According to GFN1-xTB (tight binding), Cu8Ga [I4/mmm] has a V/N of 14.5 Å³ per atom.
At the r2SCAN level, H6InGaN2F6 [Cm] (-1% biaxial strain in the (001) plane) shows a V/N of 9.8 Å³ per atom.
According to r2SCAN+rVV10, palladium(II) selenide (PdSe) [P6<sub>3</sub>mc, No. 186] has a V/N of 21.5 Å³ per atom. When PdSe (P42/mbc) is measured, the volume is 19.50 Å³/atom (153 K, diffraction).
According to PBEsol, strontium metatantalate (SrTa<sub>2</sub>O<sub>6</sub>) [P4/mmm, No. 123] has a V/N of 13.7 Å³ per atom. When SrTa2O6 (Pnma) is measured, the volume is 13.12 Å³/atom (diffraction).
At the HSE06 level, MnFe<sub>5</sub>GeGa [Amm2, No. 38] (remark: doubtful) shows a V/N of 13.5 Å³ per atom.
At the PBEsol level, RuMn<sub>4</sub>Nb<sub>5</sub> [P4/mmm, No. 123] (biaxial ε<sub>∥</sub> = +2%, (001) plane) shows a V/N of 14.5 Å³ per atom.
At the r2SCAN level, Cu<sub>10</sub>RuCo [Pm, No. 6] (remark: doubtful) shows a V/N of 11.7 Å³ per atom.
At the PBEsol level, scandium trihydride (ScH<sub>3</sub>) [R-3c, No. 167] (pressurized to 10 GPa) shows a V/N of 8.0 Å³ per atom.
According to CHGNet 0.3.0 (machine-learned potential), scandium phosphide (ScP) [P-6m2, No. 187] (-3% strain applied along the [11-20] axis) has a V/N of 19.7 Å³ per atom. When unstrained ScP (Fm-3m) is measured, the volume is 18.74 Å³/atom (diffraction).
According to PBEsol, In<sub>5</sub>Pd<sub>4</sub>Co [P4/mmm, No. 123] has a V/N of 16.6 Å³ per atom.
At the PBEsol level, GaAl4N2As3 [I-4m2] shows a V/N of 16.8 Å³ per atom.
At the SevenNet-0 (machine-learned potential) level, AuPd<sub>2</sub>V [Cmcm, No. 63] (remark: not the ground state) shows a V/N of 15.6 Å³ per atom.
At the PBEsol level, AlNi<sub>4</sub>Ca<sub>4</sub> [C2/m, No. 12] (biaxial ε<sub>∥</sub> = -0.75%, (010) plane) shows a V/N of 19.6 Å³ per atom.
According to HSE06+D3, C<sub>6</sub>H<sub>4</sub>F<sub>8</sub>N<sub>2</sub>O<sub>6</sub> [P-1, No. 2] has a V/N of 10.8 Å³ per atom. Experimentally, it has a volume of 11.69 Å³/atom (293 K, diffraction).
According to r2SCAN+D3(BJ), C<sub>12</sub>H<sub>4</sub>I<sub>4</sub>O<sub>2</sub>S<sub>4</sub> [P-1, No. 2] (pressurized to 3 GPa) has a V/N of 14.7 Å³ per atom. Experimentally, C12H4I4O2S4 (P-1) at ambient pressure has a volume of 17.76 Å³/atom (300 K, diffraction).
At the HSE06 level, GaMnPdHf [F-43m, No. 216] shows a V/N of 15.1 Å³ per atom.
According to SevenNet-0 (machine-learned potential), Ga<sub>4</sub>As<sub>3</sub>Bi [Amm2, No. 38] (ordered Pm structure) has a V/N of 25.8 Å³ per atom.
At the PBEsol level, Pd<sub>6</sub>In<sub>2</sub>B [Fm-3m, No. 225] shows a V/N of 14.8 Å³ per atom.
At the PET-OMAD-S+D3(BJ) (machine-learned potential) level, C<sub>2</sub>H<sub>8</sub>IN [C2/m, No. 12] (pressurized to 3 GPa) (remark: doubtful: it relaxed to a cell whose proportions differ from the given one's by over 8%) shows a V/N of 8.6 Å³ per atom.
According to r2SCAN+D3(BJ)-ATM, Cu<sub>3</sub>CS<sub>4</sub> [I-42m, No. 121] has a V/N of 15.2 Å³ per atom.
According to r2SCAN, K2PdH6 [Fm-3m] has a V/N of 14.9 Å³ per atom.
At the PET-OMat-S+D3(BJ) (machine-learned potential) level, FeO<sub>4</sub> [I-42m, No. 121] shows a V/N of 16.6 Å³ per atom.
According to SevenNet-0 (machine-learned potential), RuHf<sub>3</sub>Ba<sub>4</sub>O<sub>12</sub> [P4/mmm, No. 123] has a V/N of 14.5 Å³ per atom.
According to rev-vdW-DF2, ordered GaTe<sub>0.5</sub>S<sub>0.5</sub> [P3m1, No. 156] (P3m1 atomic arrangement with 33% mixed pairs) has a V/N of 26.3 Å³ per atom.